Simulation summary

Within optB86b-vdW, a slab model of the (110) surface of YAuPb (about 10 Å thick, with Ir for the outermost Au) is found to have a DOS within ~0.2 eV of E_F of 0.590 states/eV per atom.
GaSbTe3 [R3m] was studied in PBEsol+D3, where its DOS within ~0.2 eV of E_F equals 0.332 states/eV per atom.
Within RPBE, tetrataenite (NiFe) is found to have a DOS within ~0.2 eV of E_F of 0.586 states/eV per atom, a Fermi velocity averaged over the Fermi surface of 4.972 10⁵ m/s, a spin polarisation near the Fermi level of -41.68 % and a max. atomic spin moment m_s of 2.565 Bohr magnetons. When NiFe (alloy, Fm-3m) is measured, the ordered moment is 2.6 μB (for Fe, neutron diffuse scattering).
Within vdW-DF-cx, a slab model of the (11-20) surface of WN (about 7 Å thick, with Cr for the outermost W) is found to have a DOS within ~0.2 eV of E_F of 0.412 states/eV per atom, a spin polarisation near the Fermi level of 58.41 % and a max. atomic spin moment m_s of 2.515 Bohr magnetons.
a Ti4CS(100) slab [I-4m2] (4.5 Å film) was studied in RPBE, where its DOS within ~0.2 eV of E_F equals 0.769 states/eV per atom.
Within DFT (PBEsol), ordered W0.6Mo0.4 [C2/m] is found to have a DOS within ~0.2 eV of E_F of 0.496 states/eV per atom.
The (100) surface of LiTiO2 [I41/amd] (4.1 Å film) was studied in DFT (PBEsol), where its DOS within ~0.2 eV of E_F equals 0.542 states/eV per atom.
Within rev-vdW-DF2, the (11-20) surface of Nb2MoCN2 [P-6m2] (7.4 Å film) is found to have a DOS within ~0.2 eV of E_F of 0.613 states/eV per atom.
Within DFT (PBEsol), a (010) film of PdAuSn8 (about 12 Å thick (on the ordered crystal's own axes)) is found to have a DOS within ~0.2 eV of E_F of 0.452 states/eV per atom.
a CrFe4(100) slab [C2/m] (5.7 Å film) was studied in DFT (PBE) (remark: doubtful), where its DOS within ~0.2 eV of E_F equals 1.095 states/eV per atom, its spin polarisation near the Fermi level equals -31.85 % and its max. atomic spin moment m_s equals 2.647 Bohr magnetons.
Within DFT (PBE), SrFe2As2 [I4/mmm] (remark: doubtful) is found to have a DOS within ~0.2 eV of E_F of 0.655 states/eV per atom.
an ordered In0.5Ga0.5Sb(010) slab [Cm] (5.8 Å film) was studied in DFT (PBE) (remark: doubtful), where its DOS within ~0.2 eV of E_F equals 0.409 states/eV per atom.